{"compound": "pyrochlore manganese pyroantimonate", "system": "point defect S_O (4-fold site), 1/28 substitution", "method": "rMS-RPBEl", "remark": "not the ground state; doubtful: it includes the strain energy of another functional's geometry", "substitution energy E_sub [eV]": 0.9}
{"compound": "Bi2Se2Te", "space_group": "Immm", "system": "(100) surface, 10.6 Å film", "method": "DFT (r2SCAN)", "γ_surf [J/m^2]": 0.4}
{"compound": "MgHg4SeTe4", "space_group": "Imm2", "system": "point defect V_Hg (q = 0) (site 4 of 4), calculated in a cell of 30 atoms", "method": "r²SCAN+D3(BJ)-ATM", "computed widest gap in the density of states around EF [eV]": 0.372, "computed highest occupied to lowest unoccupied eigenvalue gap [eV]": 0.000}
{"compound": "Fe4Co3Pd", "space_group": "I4/mmm", "method": "DFT (PBEsol)", "mean density of states in a window of roughly ±0.4 eV centred on EF [states/eV per atom]": 0.870, "spin polarisation near the Fermi level [%]": -58.60, "largest local spin magnetic moment μ_spin [μ_B]": 2.775}
{"compound": "alpha-nickel(II) molybdate", "space_group": "C2/m", "method": "vdW-DF", "largest local spin magnetic moment μ_spin [μ_B]": 1.565, "experiment": "ordered moment 1.62 μB (for Ni, 1.5 K, neutron powder diffraction)"}
{"compound": "ordered CdS0.375Se0.625", "space_group": "P3m1", "method": "hybrid DFT (HSE06)", "computed widest gap in the density of states around EF [eV]": 1.623, "computed highest occupied to lowest unoccupied eigenvalue gap [eV]": 1.623}
{"compound": "Al7N4P3", "space_group": "Cm", "system": "point defect Se_P (site 3 of 3), 1/6 substitution", "method": "DFT (PBEsol)", "substitution energy E_sub [eV]": 0.3}
{"compound": "HfPtSi2", "space_group": "Pmn21", "system": "(010) surface, 5.7 Å film", "method": "DFT (PBEsol)", "E_vac − EF [eV]": 4.6}
{"compound": "CuInW2O8", "space_group": "P2", "system": "point defect S_O (site 3 of 4), 1/16 substitution", "method": "DFT (r2SCAN)", "computed widest gap in the density of states around EF [eV]": 0.631, "computed highest occupied to lowest unoccupied eigenvalue gap [eV]": 0.631}
{"compound": "SrCuO2", "system": "(100)-cut slab, ~9 Å thick, outermost Cu replaced by Zn", "method": "PBEsol+DMFT", "long-time d-shell moment in the paramagnet (maximum over sites) [μ_B]": 0.381, "largest instantaneous d-electron local moment [μ_B]": 0.902, "quasiparticle mass enhancement factor m*/mb": 1.645}
{"compound": "Ir2Ni8Zn", "space_group": "C2/m", "method": "BEEF-vdW", "mean density of states in a window of roughly ±0.4 eV centred on EF [states/eV per atom]": 1.528}
{"compound": "Sc4RuRh2Sn", "space_group": "R-3m", "system": "point defect Zn_Sn, 1/4 substitution", "method": "BEEF-vdW", "mean density of states in a window of roughly ±0.4 eV centred on EF [states/eV per atom]": 0.548}
{"compound": "MnSb2O6 (manganese(II) antimonate)", "space_group": "P-31m", "system": "point defect Bi_Sb, x_Bi = 16.7%", "method": "PBEsol+DMFT", "long-time d-shell moment in the paramagnet (maximum over sites) [μ_B]": 4.878, "largest instantaneous d-electron local moment [μ_B]": 4.890}
{"compound": "Ru2AlSi(110) surface", "space_group": "P4/mmm", "system": "d_slab = 8.3 Å", "method": "DFT (PBEsol)", "E_vac − EF [eV]": 4.9}
{"compound": "HfZrMoRh", "space_group": "F-43m", "system": "point defect Ag_Rh, 1/8 substitution", "method": "DFT (PBEsol)", "substitution energy E_sub [eV]": 1.5}
{"compound": "Ru9Ir7", "space_group": "P3m1", "system": "point defect Ag_Ru (site 1 of 9), x_Ag = 11.1%", "method": "hybrid DFT (HSE06)", "mean density of states in a window of roughly ±0.4 eV centred on EF [states/eV per atom]": 0.713}
{"compound": "NbWMoSe6", "space_group": "Cm", "system": "2D form, 1L", "method": "r²SCAN+D3(BJ)-ATM", "computed energy gap [eV]": 0.0}
{"compound": "LaY3O6", "space_group": "Cm", "method": "PET-MAD-S 1.6 (machine-learned potential)", "mean atomic volume [A^3/atom]": 14}
{"compound": "Cu12AlAg3", "space_group": "Immm", "method": "EAM (force field)", "remark": "doubtful: it relaxed to a cell whose proportions differ from the given one's by over 8%", "elastic Debye temperature θD [K]": 237.0}
{"compound": "Ta2NbMoB4", "space_group": "Amm2", "system": "point defect V_B (q = 0) (site 2 of 3), supercell size: 24 atoms, reference: pure elements", "method": "SevenNet-l3i5 (machine-learned potential)", "formation enthalpy [eV]": 1.6}
{"compound": "Ti2Pt2InBi(110) surface", "space_group": "I-42d", "system": "d_slab = 8.8 Å", "method": "r²SCAN+SOC", "remark": "doubtful: it includes the strain energy of another functional's geometry", "γ_surf [J/m^2]": 1.5}
{"compound": "Ti3WSi8", "space_group": "C222", "system": "point defect V_Si (q = 0) (next to 5 Si, 4 Ti and 1 W), calculated in a cell of 24 atoms", "method": "DFT (PBEsol)", "mean density of states in a window of roughly ±0.4 eV centred on EF [states/eV per atom]": 0.384}
{"compound": "MoSi7C8", "space_group": "I-4m2", "method": "TM", "mean density of states in a window of roughly ±0.4 eV centred on EF [states/eV per atom]": 0.149, "spin polarisation near the Fermi level [%]": 25.04, "largest local spin magnetic moment μ_spin [μ_B]": 1.371}
{"compound": "NbW(111) surface", "space_group": "Fd-3m", "system": "d_slab = 11.1 Å", "method": "PBEsol+DMFT", "long-time d-shell moment in the paramagnet (maximum over sites) [μ_B]": 0.204, "largest instantaneous d-electron local moment [μ_B]": 1.793, "quasiparticle mass enhancement factor m*/mb": 1.072}
{"compound": "CrAsTe(100) surface", "space_group": "Pca21", "system": "d_slab = 6.3 Å", "method": "SCAN+rVV10", "E_vac − E_VBM [eV]": 5.3}
{"compound": "SrBiCuS2Te", "space_group": "Cmcm", "method": "DFT (r2SCAN)", "electron effective mass m* [m_e]": 0.30}
{"compound": "TaSiTe", "space_group": "P4/nmm", "system": "2D form, 1L", "method": "optB88-vdW", "remark": "doubtful: it includes the strain energy of another functional's geometry", "formation enthalpy [eV per atom]": -0.2}
{"compound": "Ru2Ir3Zn", "space_group": "P4/mmm", "method": "BLYP", "mean density of states in a window of roughly ±0.2 eV centred on EF [states/eV per atom]": 0.737}
{"compound": "RbAgF2(10-10) surface", "space_group": "R-3m", "system": "d_slab = 11.8 Å", "method": "HSEsol+SOC", "computed energy gap [eV]": 2.3}
{"compound": "YPdGe2", "space_group": "C2/m", "system": "point defect Au_Pd, 1/8 substitution", "method": "MACE-MPA-0 (machine-learned potential)", "substitution energy E_sub [eV]": 0.9}
{"compound": "BaIrGaO6", "space_group": "P312", "system": "(11-20) surface, 7.8 Å film", "method": "DFT (PBEsol)", "γ_surf [J/m^2]": 0.6}
{"compound": "Al2S3 (dialuminum trisulfide)", "space_group": "Cmc21", "method": "rVV10", "hole conductivity effective mass (directional harmonic mean) [m_e]": 0.838, "GH [GPa]": 23.37, "Hill Young's modulus EH [GPa]": 59.72, "Voigt-Reuss-Hill Poisson ratio ν_VRH": 0.278}